First-principles data

r2SCAN predicts that a neutral Ni antisite on the Cu site (site 3 of 3) in Co-Ni-Cu compound CoNi3Cu4 (Cmm2) (simulation box of 32 atoms) has an average nearest-neighbor outward relaxation at the defect site of -0.014 Å and a largest displacement magnitude among host-lattice atoms of 0.046 Å.
vdW-DF-C09 gives the (10-10) surface plane of Y-Ir-Ag compound Y3IrAg2 (P-3m1) (8.6 Å thick film) (remark: doubtful: it includes the strain energy of another functional's geometry) an E_surf of 1.54 J m-2.
r2SCAN+D3(BJ) gives Bi substituting for Te (6-fold site) in a sheet of ordered As2S1.5Te1.5 (1 of 6 replaced) (remark: doubtful) a total spin magnetic moment of the cell of 0.333 μ_B and a largest on-site spin moment of 0.123 μ_B.
r2SCAN predicts that the Ca-Ru-Zn compound Ca2RuZn3 (R-3m) has a density of states within about 0.4 eV of the Fermi energy of 0.475 states/eV per atom.
HSE06 predicts that Sr-åkermanite (Sr2MgSi2O7) (P-42_1m) has a unit-cell parameter a of 8.019 Å and a c of 5.177 Å. Experiment gives it a = 8.01, c = 5.164 Å (powder X-ray diffraction).
r2SCAN predicts that a neutral Nb vacancy in KSrNb2O6F (Immm) (44-atom cell, from the pure elements) has a formation enthalpy of 13.67 eV.
r2SCAN+D3(BJ) predicts that niobium vanadium oxide (NbVO5) (Pmn2_1) has a formation energy from the elements of -2.64 eV atom⁻¹.
PBEsol predicts that the LaRu2GeN(100) surface (Cmcm) (3.9 Å thick film) has a vacuum work function of 3.89 eV.
HSE06 gives a neutral Se vacancy (next to 1 Hf and 2 Zr) in a sheet of Hf2ZrS4Se2 (27-atom cell) a valence band maximum below the vacuum level of 5.05 eV.
r2SCAN gives In3Ga2P4Sb (Cm) a cell volume per atom of 25.1 Å3/atom.
r2SCAN predicts that Sn substituting for Ga in Hf-Pt-Ga compound HfPtGa (P-62c) (1 of 12 replaced) has a density of states within about 0.4 eV of the Fermi energy of 0.280 states/eV per atom.
PBEsol predicts that the (101) surface plane of barium aluminum silicide (BaAl2Si2) (I4/mmm) (8.0 Å thick film) has an average nearest-neighbor distance ⟨d_NN⟩ of 2.645 Å, a vertical distance between the film's topmost and bottommost nuclei of 6.620 Å and a closest atom–atom distance of 2.438 Å.
WC gives BaCoS2O8 (C2/m) (remark: doubtful: it includes the strain energy of another functional's geometry) a formation energy from the elements of -1.71 eV atom⁻¹.
PBEsol predicts that a neutral Ag vacancy defect in AgCu2SbS4 (I-42m) (32-site supercell, all Δμ = 0 relative to the elemental phases) has a formation enthalpy of 0.52 eV.
r2SCAN gives P substituting for Cu in barium copper oxide (Ba2CuO3) (Immm) (P doping level: 20%) a unit-cell parameter a of 3.894 Å, a b lattice parameter of 4.137 Å, a c of 13.51 Å, a ⟨d⟩ from the doped site to its 4 NNs of 1.542 Å and a volumetric strain based on volume per atom of 6.524 %.
r2SCAN+SOC gives the Mg-Hf-Pt-Zn compound MgHfPtZn (F-43m) a density of states within about 0.4 eV of the Fermi energy of 0.381 states/eV per atom.
PBEsol gives Rb2VF2Cl4 (C2/m) a cell volume per atom of 25.1 Å3/atom.
r2SCAN predicts that a neutral Ga antisite on the Zn site (site 1 of 3) in strontium zinc gallium germanide (Sr2Zn4Ga3Ge) (C222) (30-site supercell, all Δμ = 0 relative to the elemental phases) has a formation enthalpy of -0.35 eV.
HSE06 gives LiLuS2 (I41/amd) a computed energy gap of 2.96 eV.
TM predicts that an ultrathin sheet of ScAgP2Se6 has an EA of 3.99 eV.
LDA predicts that Br substituting for S (site 5 of 5) in Zr4S5SeTe2 (Pm) (1 of 15 replaced) has a density of states within about 0.4 eV of the Fermi energy of 0.304 states/eV per atom.
HSE06 predicts that Mo substituting for Bi in BaBi2O6 (Fddd) (1 in 8) has a computed widest gap in the density of states around E_F of 2.045 eV and a computed HOMO-LUMO energy gap ΔE_HL of 0.000 eV. Experimentally, undoped BaBi2O6 (P-31m) has a band gap of 2.6 eV (powder, 295 K, diffuse reflectance).
vdW-DF3-opt2 gives the (11-20) surface plane of palladium gallium oxide (PdGaO2) (R-3m) (4.4 Å thick film) a density of states within about 0.2 eV of the Fermi energy of 0.388 states/eV per atom.
r2SCAN gives a neutral native Sr interstitial in sodium strontium vanadium fluoride (NaSrVF6) (P312) (27-site supercell, all Δμ = 0 relative to the elemental phases) a formation enthalpy of -2.03 eV.